Relaxed structures from a DFT study of Zn on Si's site in Si2CN4 (Aea2)

They can include metastable forms and reference structures, such as a clean host or a free molecule. Learned potentials proposed many of the starting structures, and made any amorphous part.

A periodic cell (C12N48Si23Zn, charge -2), relaxed in r2SCAN with forces of up to 0.13 eV/Å left:
84
Lattice="10.9346 0 0 5.4673 -6.963 -7.2743 5.4673 6.963 -7.2743" pbc="T T T"
C 16.384 0.047 -14.349
C 10.733 -0.143 -14.123
N 19.369 -1.185 -11.919
N 13.843 -1.135 -11.911
C 19.135 -0.003 -11.912
C 13.661 0.054 -11.806
N 18.875 1.17 -11.832
N 13.482 1.235 -11.63
Si 7.68 -4.185 -9.757
Si 13.166 -4.105 -9.707
Si 15.931 -2.896 -9.71
Si 10.398 -2.811 -9.719
Si 16.94 2.768 -9.716
Si 11.476 2.86 -9.725
Si 8.707 4.114 -9.68
Si 14.248 4.171 -9.683
N 10.712 -1.156 -9.51
C 16.433 -0.057 -9.482
C 10.921 0.032 -9.504
N 16.537 1.149 -9.477
N 16.326 -1.254 -9.431
N 11.122 1.221 -9.44
N 17.086 -3.955 -9.153
N 11.651 -3.73 -8.959
N 8.904 -3.216 -8.968
N 14.389 -3.172 -8.96
N 12.987 3.23 -8.962
N 7.523 3.092 -8.949
N 15.745 3.738 -8.949
N 10.244 3.795 -8.95
Si 11.495 -4.09 -7.28
Si 8.728 -2.899 -7.268
Si 14.205 -2.738 -7.281
N 13.497 -1.172 -7.256
Si 7.7 2.751 -7.27
Si 13.148 2.855 -7.291
Si 15.947 4.101 -7.274
Si 10.396 4.176 -7.286
Zn 5.883 -4.296 -7.24
C 13.512 0.028 -7.153
N 8.312 -1.249 -7.061
C 8.248 -0.049 -7.056
N 11.073 -5.72 -7.047
N 8.199 1.162 -6.993
N 13.502 1.23 -7.007
N 10.758 5.814 -7.048
N 5.567 5.62 -6.928
N 15.954 -5.947 -6.707
N 14.396 3.789 -6.564
N 7.67 -3.914 -6.489
N 13.012 -3.782 -6.535
N 10.309 -3.092 -6.544
N 15.656 -2.83 -6.48
N 6.165 3.023 -6.538
N 11.637 3.237 -6.546
N 8.878 3.803 -6.549
Si 13.143 -4.148 -4.862
Si 10.42 -2.785 -4.852
Si 11.486 2.866 -4.867
Si 14.25 4.143 -4.895
Si 8.746 4.2 -4.876
Si 7.683 -4.113 -4.847
Si 4.896 -2.741 -4.837
Si 6.044 2.795 -4.844
N 11.074 1.231 -4.675
N 10.824 -1.164 -4.55
C 10.951 0.034 -4.639
N 5.745 1.18 -4.493
C 5.456 0.013 -4.414
N 5.173 -1.148 -4.255
N 13.038 3.172 -4.178
N 10.26 3.844 -4.151
N 11.623 -3.783 -4.11
N 6.156 -3.712 -4.111
N 3.408 -3.216 -4.064
N 8.909 -3.122 -4.083
N 7.545 3.225 -4.11
N 4.815 3.771 -4.123
N 2.744 1.155 -2.341
C 2.762 -0.045 -2.241
C 8.251 0.027 -2.169
N 8.007 1.205 -2.22
N 2.791 -1.248 -2.099
N 8.483 -1.155 -2.071

A periodic cell (C12N48Si23Zn, atomic moments summing to 1.4 μB), relaxed in r2SCAN with forces of up to 0.20 eV/Å left:
84
Lattice="10.9346 0 0 5.4673 -6.963 -7.2743 5.4673 6.963 -7.2743" pbc="T T T"
C 21.671 -0.166 -14.366
C 16.385 0.026 -14.328
N 13.799 -1.166 -11.939
N 19.272 -1.2 -11.905
C 19.141 -0.001 -11.909
C 13.664 0.027 -11.838
N 18.997 1.194 -11.849
N 13.526 1.217 -11.675
Si 7.722 -4.161 -9.769
Si 13.142 -4.14 -9.701
Si 10.415 -2.775 -9.714
Si 15.855 -2.803 -9.745
Si 16.977 2.806 -9.707
Si 11.487 2.862 -9.699
Si 8.736 4.136 -9.672
Si 14.257 4.176 -9.667
C 10.911 0.05 -9.456
N 16.161 -1.185 -9.412
N 10.675 -1.133 -9.443
C 16.42 -0.009 -9.448
N 11.135 1.232 -9.405
N 16.654 1.17 -9.419
N 17.152 -3.702 -9.105
N 8.916 -3.22 -8.955
N 13.002 3.231 -8.953
N 11.647 -3.709 -8.948
N 14.397 -3.233 -8.946
N 7.542 3.136 -8.934
N 15.763 3.745 -8.934
N 10.263 3.817 -8.943
N 16.055 -5.967 -7.334
Si 11.501 -4.121 -7.28
Si 8.749 -2.876 -7.261
Si 14.204 -2.774 -7.271
Si 7.706 2.75 -7.266
Si 13.137 2.834 -7.288
Si 15.925 4.041 -7.254
Si 10.405 4.168 -7.271
Zn 5.899 -4.244 -7.238
N 13.573 -1.194 -7.217
N 11.087 -5.744 -7.077
C 8.219 -0.063 -7.054
C 13.546 0.007 -7.142
N 8.284 -1.267 -7.041
N 8.163 1.142 -7.014
N 13.485 1.207 -7.03
N 10.74 5.798 -6.975
N 5.432 5.612 -6.807
N 7.664 -3.908 -6.471
N 13.01 -3.791 -6.522
N 10.294 -3.145 -6.527
N 15.666 -2.894 -6.462
N 6.176 3.031 -6.52
N 11.633 3.209 -6.535
N 8.889 3.772 -6.542
N 14.39 3.752 -6.545
Si 11.486 2.847 -4.863
Si 8.729 4.17 -4.882
Si 14.238 4.152 -4.884
Si 7.702 -4.125 -4.797
Si 13.167 -4.138 -4.848
Si 10.43 -2.793 -4.841
Si 4.929 -2.746 -4.812
Si 6.023 2.804 -4.822
N 10.84 -1.169 -4.602
C 10.951 0.032 -4.619
N 11.06 1.233 -4.577
C 5.457 0.028 -4.42
N 5.622 1.222 -4.435
N 5.284 -1.159 -4.316
N 13.046 3.142 -4.171
N 11.639 -3.785 -4.103
N 6.166 -3.747 -4.099
N 3.42 -3.172 -4.061
N 8.922 -3.128 -4.066
N 7.542 3.195 -4.1
N 4.814 3.823 -4.116
N 10.256 3.843 -4.148
C 2.686 -0.025 -2.17
C 8.231 0.015 -2.151
N 2.521 1.169 -2.197
N 7.929 1.179 -2.176
N 2.846 -1.216 -2.076
N 8.525 -1.152 -2.068

A periodic cell (C12N48Si23Zn, charge +2), relaxed in r2SCAN with forces of up to 0.26 eV/Å left:
84
Lattice="10.9346 0 0 5.4673 -6.963 -7.2743 5.4673 6.963 -7.2743" pbc="T T T"
C 16.403 -0.067 -14.333
C 10.564 -0.066 -13.98
N 13.719 1.206 -12.353
C 13.697 0.005 -12.137
N 13.682 -1.174 -11.915
N 18.732 1.173 -11.877
C 19.085 0.017 -11.839
N 19.408 -1.145 -11.735
N 11.723 2.944 -11.213
Si 15.89 -2.66 -9.753
Si 8.831 4.11 -9.781
Si 7.576 -4.215 -9.738
Si 13.176 -4.187 -9.739
Si 10.39 -2.919 -9.697
Si 16.937 2.962 -9.727
Si 14.22 4.172 -9.63
C 16.357 0.15 -9.5
N 16.465 1.35 -9.501
Si 11.553 2.664 -9.544
N 16.219 -1.05 -9.433
N 10.758 -1.309 -9.342
C 11.009 -0.13 -9.303
N 11.292 1.037 -9.179
N 16.987 -3.789 -9.139
N 8.861 -3.331 -8.959
N 14.326 -3.075 -8.983
N 7.541 3.248 -9.008
N 10.281 3.66 -8.951
N 11.662 -3.844 -8.93
N 13.059 3.155 -8.858
N 15.767 3.959 -8.92
Zn 16.005 -4.974 -8.129
Si 13.651 -2.596 -7.532
Si 8.687 -2.773 -7.361
Si 11.374 -4.234 -7.264
Si 7.663 2.845 -7.334
Si 10.396 4.087 -7.286
N 8.366 -1.164 -7.174
C 8.208 0.033 -7.162
Si 13.189 2.905 -7.176
Si 15.928 4.214 -7.218
N 8.059 1.218 -7.11
N 10.785 5.711 -7.087
N 11.095 -5.836 -6.982
N 13.888 -1.119 -6.912
C 13.753 0.102 -6.911
N 13.636 1.278 -6.835
N 5.526 5.754 -6.778
N 15.653 -5.876 -6.582
N 12.911 -3.742 -6.557
N 6.145 3.108 -6.551
N 8.867 3.789 -6.551
N 10.116 -3.276 -6.523
N 11.627 3.163 -6.51
N 14.386 3.905 -6.491
N 6.038 -2.991 -6.389
N 7.243 -3.385 -6.29
Si 13.15 -4.134 -4.875
Si 10.386 -2.752 -4.88
Si 6.017 2.75 -4.875
Si 8.699 4.17 -4.889
N 10.612 -1.089 -4.804
Si 11.436 2.883 -4.819
Si 14.23 4.184 -4.804
Si 7.75 -4.209 -4.726
Si 5.189 -2.96 -4.73
C 10.814 0.095 -4.672
C 5.616 -0.111 -4.589
N 5.709 1.089 -4.595
N 5.53 -1.321 -4.529
N 10.985 1.277 -4.502
N 3.573 -3.284 -4.214
N 10.229 3.944 -4.154
N 11.684 -3.592 -4.119
N 7.531 3.138 -4.121
N 12.998 3.178 -4.137
N 4.799 3.694 -4.09
N 8.932 -3.198 -4.027
N 3.115 -1.187 -2.369
C 2.722 -0.049 -2.275
N 8.268 -1.157 -2.174
C 8.303 0.039 -2.164
N 2.328 1.089 -2.137
N 8.382 1.261 -2.083

A periodic cell (C12N48Si23Zn, charge +4), relaxed in r2SCAN with forces of up to 0.31 eV/Å left:
84
Lattice="10.9346 0 0 5.4673 -6.963 -7.2743 5.4673 6.963 -7.2743" pbc="T T T"
C 16.285 0.006 -14.219
N 13.384 1.076 -11.922
N 19.625 -1.065 -11.805
C 13.678 -0.089 -11.826
C 19.241 0.083 -11.841
N 18.887 1.227 -11.805
N 13.965 -1.253 -11.677
Si 8.572 -4.161 -10.147
Si 13.045 -4.179 -9.667
N 11.133 -1.164 -9.715
Si 11.434 2.852 -9.686
Si 16.935 2.862 -9.688
Si 14.181 4.142 -9.675
Si 8.74 4.157 -9.735
Si 10.516 -2.691 -9.637
Si 15.637 -2.657 -9.577
C 11.075 0.041 -9.568
N 16.651 1.193 -9.473
N 16.397 -1.208 -9.369
C 16.511 0.008 -9.437
N 11.046 1.227 -9.388
N 14.083 -2.97 -8.979
N 11.558 -3.827 -8.887
N 8.966 -3.011 -8.935
N 12.92 3.242 -8.917
N 7.493 3.284 -8.918
N 15.677 3.736 -8.917
N 10.218 3.83 -8.932
N 16.39 -3.321 -7.791
Zn 6.908 -5.101 -7.694
Si 13.89 -2.663 -7.317
Si 15.837 4.085 -7.254
Si 11.415 -4.192 -7.215
Si 8.764 -2.757 -7.249
Si 7.632 2.827 -7.248
Si 13.044 2.9 -7.239
Si 10.334 4.144 -7.222
N 7.965 1.186 -7.076
C 8.15 0.001 -7.012
N 13.453 1.277 -6.991
N 10.617 5.787 -6.965
N 10.998 -5.764 -6.869
N 8.327 -1.189 -6.885
C 13.571 0.093 -6.939
N 5.319 5.692 -6.901
N 15.637 -3.103 -6.821
N 13.693 -1.11 -6.809
N 7.755 -3.919 -6.525
N 12.949 -3.803 -6.509
N 10.281 -3.109 -6.49
N 6.085 3.098 -6.479
N 14.304 3.836 -6.518
N 11.56 3.226 -6.425
N 8.843 3.747 -6.441
N 5.461 -1.3 -5.025
Si 4.999 -2.891 -4.906
Si 14.152 4.287 -4.896
Si 7.708 -4.218 -4.838
Si 13.11 -4.112 -4.827
Si 10.367 -2.776 -4.793
C 5.512 -0.115 -4.798
Si 5.931 2.681 -4.82
Si 8.691 4.064 -4.76
Si 11.464 2.824 -4.732
N 10.59 -1.126 -4.542
C 10.952 0.021 -4.531
N 5.564 1.06 -4.534
N 11.333 1.166 -4.472
N 3.471 -3.171 -4.164
N 6.16 -3.849 -4.136
N 11.633 -3.69 -4.068
N 8.883 -3.25 -4.051
N 7.398 3.142 -4.063
N 12.976 3.313 -4.077
N 4.569 3.494 -3.922
N 10.186 3.651 -3.897
N 2.941 -1.102 -2.391
C 2.892 0.079 -2.317
N 8.434 -1.162 -2.172
C 8.235 0.023 -2.148
N 8.046 1.217 -2.056
N 2.809 1.312 -2.131
N 10.96 0.779 -0.938
C 10.879 -0.25 -0.298

A periodic cell (C12N48Si23Zn, charge -1, atomic moments summing to 0.7 μB), relaxed in r2SCAN with forces of up to 0.15 eV/Å left:
84
Lattice="10.9346 0 0 5.4673 -6.963 -7.2743 5.4673 6.963 -7.2743" pbc="T T T"
C 16.387 0.039 -14.344
C 10.761 -0.153 -14.155
N 19.373 -1.18 -11.919
N 13.837 -1.142 -11.932
C 19.136 0.003 -11.914
C 13.661 0.048 -11.83
N 18.885 1.178 -11.845
N 13.481 1.231 -11.667
Si 7.698 -4.186 -9.758
Si 13.169 -4.105 -9.701
Si 15.926 -2.878 -9.705
Si 10.408 -2.802 -9.717
Si 16.943 2.764 -9.721
Si 11.47 2.861 -9.721
Si 8.703 4.118 -9.678
Si 14.238 4.174 -9.687
N 10.719 -1.154 -9.496
C 16.441 -0.054 -9.464
C 10.928 0.034 -9.495
N 16.545 1.149 -9.458
N 16.335 -1.252 -9.41
N 11.129 1.223 -9.439
N 17.098 -3.939 -9.133
N 11.651 -3.733 -8.96
N 8.905 -3.206 -8.975
N 14.392 -3.169 -8.954
N 12.982 3.236 -8.963
N 15.737 3.725 -8.95
N 10.239 3.797 -8.951
N 7.518 3.099 -8.944
Si 11.491 -4.104 -7.284
Si 8.729 -2.879 -7.286
Si 14.199 -2.732 -7.278
Si 7.708 2.752 -7.27
Si 13.138 2.854 -7.293
Si 15.927 4.046 -7.28
Si 10.397 4.174 -7.287
Zn 5.888 -4.289 -7.243
N 13.513 -1.163 -7.239
C 13.527 0.037 -7.144
N 11.086 -5.73 -7.045
N 8.286 -1.253 -7.049
C 8.227 -0.051 -7.05
N 8.177 1.157 -6.989
N 13.517 1.239 -7.006
N 5.546 5.621 -7.037
N 10.751 5.808 -7.038
N 5.06 -5.947 -6.722
N 14.388 3.795 -6.56
N 7.671 -3.924 -6.505
N 13.001 -3.77 -6.533
N 10.287 -3.119 -6.541
N 15.652 -2.862 -6.475
N 6.175 3.048 -6.524
N 11.633 3.233 -6.542
N 8.884 3.793 -6.543
Si 13.138 -4.141 -4.861
Si 10.412 -2.79 -4.851
Si 11.487 2.859 -4.867
Si 14.245 4.149 -4.886
Si 8.749 4.189 -4.871
Si 7.676 -4.111 -4.838
Si 4.889 -2.74 -4.831
Si 6.043 2.797 -4.829
N 11.079 1.227 -4.657
N 10.819 -1.169 -4.575
C 10.951 0.03 -4.644
N 5.741 1.185 -4.491
C 5.454 0.016 -4.424
N 5.174 -1.145 -4.274
N 13.036 3.171 -4.171
N 11.615 -3.785 -4.111
N 6.15 -3.719 -4.114
N 3.4 -3.206 -4.063
N 8.898 -3.122 -4.087
N 7.546 3.224 -4.103
N 4.817 3.786 -4.123
N 10.265 3.838 -4.138
N 2.734 1.158 -2.323
C 2.761 -0.043 -2.229
C 8.257 0.03 -2.167
N 8.017 1.208 -2.202
N 2.791 -1.244 -2.085
N 8.498 -1.152 -2.074

A periodic cell (C12N48Si23Zn, charge +1, atomic moments summing to 0.7 μB), relaxed in r2SCAN with forces of up to 0.20 eV/Å left:
84
Lattice="10.9346 0 0 5.4673 -6.963 -7.2743 5.4673 6.963 -7.2743" pbc="T T T"
C 16.32 -0.003 -14.493
C 21.44 -0.126 -14.094
N 13.779 1.225 -12.194
C 13.734 0.024 -12.028
C 19.094 0.01 -11.889
N 18.709 1.156 -11.92
N 13.699 -1.167 -11.841
N 19.438 -1.145 -11.798
N 11.782 2.994 -11.168
Si 13.214 -4.233 -9.779
Si 8.856 4.078 -9.775
Si 7.663 -4.215 -9.743
Si 10.392 -2.774 -9.677
Si 15.929 -2.729 -9.723
Si 17.01 2.88 -9.71
Si 14.308 4.147 -9.582
C 16.351 0.079 -9.461
N 16.537 1.267 -9.529
Si 11.609 2.738 -9.513
N 10.538 -1.129 -9.437
N 16.128 -1.103 -9.331
C 10.94 -0.002 -9.309
N 17.094 -3.791 -9.159
N 11.335 1.119 -9.113
N 14.401 -3.253 -8.966
N 7.621 3.147 -8.987
N 8.939 -3.339 -8.919
N 10.331 3.732 -8.93
N 15.844 3.852 -8.893
N 11.823 -3.465 -8.805
N 13.118 3.169 -8.821
Si 13.269 -2.693 -7.813
Zn 16.195 -4.58 -7.719
N 10.854 -5.768 -7.396
N 13.316 -1.11 -7.41
Si 8.61 -2.809 -7.307
N 8.288 -1.176 -7.267
Si 7.751 2.811 -7.294
Si 10.45 4.141 -7.263
Si 11.303 -4.194 -7.226
Si 16 4.165 -7.211
C 8.244 0.021 -7.141
C 13.437 0.069 -7.145
Si 13.228 2.867 -7.147
N 8.218 1.215 -6.983
N 10.843 5.777 -7.036
N 15.476 -5.988 -6.766
N 13.579 1.216 -6.827
N 5.551 5.72 -6.799
N 12.852 -3.769 -6.547
N 10.087 -3.238 -6.468
N 6.225 3.086 -6.531
N 11.675 3.214 -6.486
N 8.919 3.834 -6.543
N 14.467 3.828 -6.477
N 5.937 -3.184 -6.361
N 7.292 -3.477 -6.289
Si 13.172 -4.133 -4.894
Si 6.047 2.742 -4.862
Si 8.739 4.2 -4.876
Si 10.415 -2.745 -4.825
N 10.693 -1.089 -4.771
Si 11.492 2.901 -4.802
Si 14.291 4.179 -4.813
Si 7.789 -4.154 -4.726
Si 5.237 -2.947 -4.734
C 10.87 0.102 -4.66
C 5.587 -0.092 -4.554
N 5.678 1.112 -4.585
N 5.486 -1.294 -4.459
N 11.021 1.291 -4.519
N 3.612 -3.315 -4.21
N 11.714 -3.622 -4.093
N 7.573 3.128 -4.133
N 13.068 3.18 -4.142
N 10.268 3.946 -4.142
N 8.972 -3.167 -3.977
N 4.866 3.734 -4.049
N 3.038 -1.249 -2.344
C 2.765 -0.074 -2.307
N 2.488 1.096 -2.224
C 8.135 -0.038 -2.119
N 7.768 1.118 -2.147
N 8.464 -1.184 -2.035

A periodic cell (C12N48Si23Zn, charge +3, atomic moments summing to 0.7 μB), relaxed in r2SCAN with forces of up to 0.20 eV/Å left:
84
Lattice="10.9346 0 0 5.4673 -6.963 -7.2743 5.4673 6.963 -7.2743" pbc="T T T"
C 16.289 0.008 -14.216
N 19.611 -1.065 -11.784
C 13.674 -0.086 -11.799
C 19.243 0.087 -11.836
N 13.418 1.092 -11.827
N 18.905 1.234 -11.813
N 13.929 -1.262 -11.708
Si 8.573 -4.159 -10.155
Si 13.042 -4.179 -9.664
N 11.127 -1.177 -9.675
Si 11.435 2.848 -9.691
Si 16.934 2.866 -9.687
Si 8.745 4.153 -9.743
Si 14.182 4.161 -9.664
Si 10.515 -2.707 -9.623
Si 15.62 -2.668 -9.561
C 11.069 0.032 -9.558
N 16.652 1.199 -9.471
N 16.362 -1.197 -9.384
C 16.495 0.015 -9.446
N 11.039 1.222 -9.405
N 14.044 -2.933 -8.99
N 11.542 -3.861 -8.891
N 8.96 -3.024 -8.929
N 12.922 3.235 -8.921
N 7.498 3.282 -8.918
N 15.683 3.749 -8.914
N 10.218 3.821 -8.933
N 16.381 -3.327 -7.847
Zn 6.875 -5.052 -7.699
Si 13.881 -2.654 -7.323
Si 11.405 -4.193 -7.211
Si 8.772 -2.766 -7.239
Si 7.631 2.82 -7.245
Si 13.055 2.897 -7.24
Si 10.339 4.144 -7.221
Si 15.843 4.097 -7.248
N 7.972 1.179 -7.072
C 8.135 -0.01 -7.018
N 13.49 1.279 -7.009
N 10.643 5.786 -6.99
N 15.631 -3.104 -6.859
N 8.288 -1.204 -6.905
C 13.559 0.091 -6.935
N 5.337 5.695 -6.894
N 10.978 -5.76 -6.833
N 13.644 -1.113 -6.782
N 7.773 -3.939 -6.503
N 12.949 -3.809 -6.516
N 10.296 -3.084 -6.49
N 6.081 3.09 -6.481
N 14.303 3.848 -6.515
N 11.566 3.224 -6.428
N 8.846 3.743 -6.441
N 5.46 -1.303 -5.058
Si 5.009 -2.903 -4.94
Si 14.15 4.291 -4.894
Si 7.73 -4.221 -4.815
Si 13.114 -4.107 -4.835
Si 10.376 -2.76 -4.792
C 5.496 -0.121 -4.817
Si 5.925 2.671 -4.824
Si 8.684 4.061 -4.757
Si 11.457 2.822 -4.73
N 10.614 -1.126 -4.492
C 10.972 0.022 -4.516
N 5.525 1.053 -4.541
N 11.354 1.167 -4.488
N 3.482 -3.17 -4.175
N 6.168 -3.84 -4.137
N 11.638 -3.693 -4.071
N 7.393 3.123 -4.066
N 12.971 3.32 -4.078
N 8.888 -3.222 -4.043
N 4.57 3.5 -3.922
N 10.178 3.647 -3.89
N 2.949 -1.108 -2.395
C 2.909 0.076 -2.333
N 8.391 -1.159 -2.151
N 2.837 1.307 -2.161
C 8.235 0.033 -2.135
N 8.09 1.234 -2.052
N 11.005 0.756 -0.965
C 10.909 -0.256 -0.303

A periodic cell (C12N48Si23Zn, charge -4), relaxed in r2SCAN with forces of up to 0.17 eV/Å left:
84
Lattice="10.9346 0 0 5.4673 -6.963 -7.2743 5.4673 6.963 -7.2743" pbc="T T T"
C 10.722 -0.089 -14.045
N 19.316 -1.204 -11.928
C 19.098 -0.017 -11.903
N 13.845 -1.109 -11.834
C 13.679 0.092 -11.821
N 18.865 1.161 -11.793
N 13.508 1.282 -11.725
Si 7.665 -4.172 -9.737
Si 13.145 -4.207 -9.672
Si 15.899 -2.88 -9.702
Si 10.39 -2.799 -9.72
Si 16.885 2.826 -9.677
Si 11.484 2.861 -9.723
Si 8.708 4.098 -9.672
N 10.579 -1.125 -9.567
C 10.876 0.041 -9.56
Si 14.147 4.347 -9.615
N 11.148 1.211 -9.506
N 16.262 -1.208 -9.44
C 16.365 -0.008 -9.449
N 16.46 1.202 -9.398
N 17.085 -3.894 -9.131
N 11.654 -3.623 -8.967
N 8.894 -3.214 -8.964
N 14.379 -3.204 -8.955
N 13.005 3.141 -8.973
N 10.211 3.72 -8.956
N 7.493 3.123 -8.935
N 15.717 3.85 -8.938
N 11.319 5.721 -7.467
N 11.295 -5.889 -7.287
Si 11.529 -4.253 -7.343
Si 8.782 -2.887 -7.261
Si 14.166 -2.754 -7.287
N 13.445 -1.184 -7.314
Si 7.748 2.836 -7.255
Si 13.134 2.83 -7.294
Si 15.925 4.147 -7.257
Si 10.542 4.298 -7.345
Zn 5.869 -4.226 -7.226
C 13.487 0.009 -7.158
N 8.534 -1.177 -7.078
C 8.367 0.016 -7.056
N 8.224 1.221 -6.987
N 13.508 1.204 -6.957
N 5.504 5.663 -6.83
N 5.067 -5.883 -6.629
N 14.394 3.749 -6.55
N 8.936 3.918 -6.569
N 7.624 -3.767 -6.468
N 13.002 -3.779 -6.511
N 10.315 -3.256 -6.532
N 15.62 -2.776 -6.47
N 6.194 3.093 -6.537
N 11.623 3.173 -6.533
Si 13.116 -4.155 -4.853
Si 10.404 -2.822 -4.863
Si 11.473 2.847 -4.861
Si 14.233 4.126 -4.894
Si 8.758 4.225 -4.874
Si 7.688 -4.03 -4.833
Si 4.87 -2.72 -4.825
Si 6.062 2.822 -4.846
N 10.884 -1.191 -4.695
C 10.963 0.013 -4.662
N 5.707 1.199 -4.565
N 11.064 1.215 -4.597
C 5.43 0.034 -4.433
N 5.136 -1.121 -4.245
N 13.033 3.15 -4.163
N 11.602 -3.789 -4.078
N 6.145 -3.681 -4.107
N 3.385 -3.217 -4.061
N 7.567 3.209 -4.11
N 4.808 3.777 -4.126
N 10.269 3.857 -4.143
N 8.892 -3.044 -4.045
N 2.687 1.156 -2.291
C 2.754 -0.043 -2.213
N 2.814 -1.247 -2.101
N 7.883 1.16 -2.091
N 8.197 -1.126 -1.899
C 7.572 -0.006 -1.586
C 6.311 -0.051 -0.502

A periodic cell (C12N48Si23Zn, charge +2), relaxed in r2SCAN with forces of up to 0.26 eV/Å left:
84
Lattice="10.9346 0 0 5.4673 -6.963 -7.2743 5.4673 6.963 -7.2743" pbc="T T T"
C 16.253 0.046 -14.251
C 19.224 0.059 -11.866
N 13.783 -1.249 -11.818
N 19.569 -1.101 -11.812
C 13.689 -0.049 -11.756
N 18.891 1.209 -11.842
N 13.602 1.148 -11.622
Si 8.504 -4.196 -10.142
Si 8.779 4.133 -9.79
Si 13.053 -4.161 -9.685
N 11.045 -1.204 -9.681
Si 11.471 2.828 -9.706
Si 16.956 2.908 -9.713
Si 14.216 4.197 -9.665
Si 10.493 -2.761 -9.63
Si 15.59 -2.612 -9.588
C 11.056 0.006 -9.557
C 16.476 0.07 -9.473
N 16.654 1.25 -9.485
N 16.319 -1.136 -9.419
N 11.086 1.196 -9.399
N 14.01 -2.875 -9.024
N 10.24 3.806 -8.963
N 11.547 -3.894 -8.909
N 8.952 -3.099 -8.922
N 12.954 3.247 -8.936
N 7.526 3.284 -8.95
N 15.719 3.792 -8.916
N 16.383 -3.3 -7.954
Zn 6.79 -5.042 -7.631
N 16.186 -6.079 -7.448
Si 13.905 -2.642 -7.343
Si 7.661 2.762 -7.286
Si 13.05 2.915 -7.255
Si 10.319 4.176 -7.259
Si 11.42 -4.164 -7.212
Si 8.767 -2.835 -7.211
N 8.13 1.154 -7.188
Si 15.894 4.041 -7.229
C 8.201 -0.046 -7.099
N 10.533 5.84 -7.091
C 5.372 6.693 -7.119
N 8.265 -1.243 -6.969
N 13.372 1.273 -6.998
N 15.66 -3.101 -6.938
C 13.522 0.092 -6.931
N 11.005 -5.739 -6.81
N 13.68 -1.104 -6.777
N 5.491 5.54 -6.712
N 7.786 -3.968 -6.468
N 12.985 -3.811 -6.543
N 10.351 -3.019 -6.52
N 6.089 2.93 -6.521
N 8.838 3.733 -6.474
N 14.33 3.801 -6.525
N 11.574 3.317 -6.447
N 5.493 -1.346 -5.1
Si 5.071 -2.964 -4.999
Si 13.14 -4.121 -4.866
Si 14.164 4.25 -4.906
Si 7.796 -4.215 -4.818
Si 10.415 -2.722 -4.825
C 5.532 -0.177 -4.811
Si 5.93 2.604 -4.841
Si 11.415 2.893 -4.763
Si 8.638 4.092 -4.804
N 11.18 1.255 -4.555
N 10.723 -1.105 -4.467
C 10.94 0.074 -4.545
N 5.562 0.989 -4.485
N 3.531 -3.207 -4.219
N 6.21 -3.871 -4.137
N 11.671 -3.672 -4.099
N 8.924 -3.147 -4.053
N 7.384 3.116 -4.092
N 12.947 3.309 -4.095
N 4.553 3.441 -3.93
N 10.15 3.745 -3.93
N 2.968 -1.119 -2.447
C 2.808 0.051 -2.337
N 2.62 1.276 -2.154
N 8.402 -1.13 -2.094
C 8.294 0.069 -2.127
N 8.199 1.277 -2.104

A periodic cell (C12N48Si23Zn, charge +1, atomic moments summing to 0.7 μB), relaxed in r2SCAN with forces of up to 0.19 eV/Å left:
84
Lattice="10.9346 0 0 5.4673 -6.963 -7.2743 5.4673 6.963 -7.2743" pbc="T T T"
C 21.666 -0.163 -14.312
C 16.383 0.02 -14.343
N 13.761 -1.165 -11.961
N 19.304 -1.176 -11.885
C 13.66 0.033 -11.903
C 19.123 0.017 -11.908
N 18.933 1.204 -11.864
N 13.551 1.233 -11.79
Si 7.702 -4.174 -9.786
Si 13.124 -4.145 -9.71
Si 10.4 -2.777 -9.719
Si 15.835 -2.813 -9.742
Si 11.479 2.845 -9.703
Si 16.967 2.784 -9.734
Si 8.727 4.124 -9.68
Si 14.241 4.184 -9.678
C 10.915 0.031 -9.454
N 16.697 1.133 -9.473
N 10.627 -1.14 -9.409
C 16.451 -0.042 -9.446
N 11.2 1.201 -9.435
N 16.185 -1.216 -9.348
N 17.115 -3.761 -9.106
N 11.626 -3.723 -8.959
N 8.892 -3.233 -8.972
N 14.371 -3.229 -8.953
N 12.985 3.252 -8.961
N 15.727 3.678 -8.952
N 7.516 3.148 -8.943
N 10.244 3.776 -8.949
Si 11.482 -4.132 -7.291
Si 8.756 -2.841 -7.299
Si 14.179 -2.75 -7.285
Si 7.69 2.767 -7.277
Si 13.137 2.855 -7.293
Si 15.906 4.022 -7.294
Si 10.399 4.161 -7.285
Zn 5.868 -4.288 -7.246
N 13.583 -1.165 -7.224
C 13.572 0.038 -7.151
N 5.568 5.619 -7.166
N 11.072 -5.747 -7.056
C 8.164 -0.059 -7.053
N 15.899 -5.962 -6.979
N 8.25 -1.265 -7.036
N 8.088 1.141 -7.023
N 13.543 1.239 -7.038
N 10.749 5.79 -7.029
N 14.379 3.814 -6.561
N 7.623 -3.856 -6.483
N 12.987 -3.765 -6.539
N 10.262 -3.158 -6.538
N 15.65 -2.913 -6.471
N 6.165 3.073 -6.512
N 11.626 3.205 -6.542
N 8.883 3.766 -6.547
Si 13.142 -4.128 -4.867
Si 10.415 -2.783 -4.853
Si 11.475 2.852 -4.871
Si 8.722 4.166 -4.888
Si 14.226 4.175 -4.889
Si 7.69 -4.105 -4.782
Si 4.904 -2.758 -4.815
Si 6.008 2.812 -4.82
N 10.824 -1.161 -4.64
C 10.936 0.041 -4.638
N 11.044 1.241 -4.576
C 5.441 0.025 -4.466
N 5.606 1.218 -4.49
N 5.27 -1.162 -4.366
N 13.035 3.158 -4.18
N 10.248 3.855 -4.15
N 6.15 -3.753 -4.108
N 11.619 -3.774 -4.117
N 3.402 -3.178 -4.07
N 8.898 -3.105 -4.081
N 7.53 3.195 -4.109
N 4.805 3.834 -4.124
C 2.679 -0.034 -2.177
C 8.243 0.017 -2.153
N 2.466 1.154 -2.201
N 7.913 1.173 -2.181
N 2.896 -1.213 -2.082
N 8.578 -1.14 -2.064
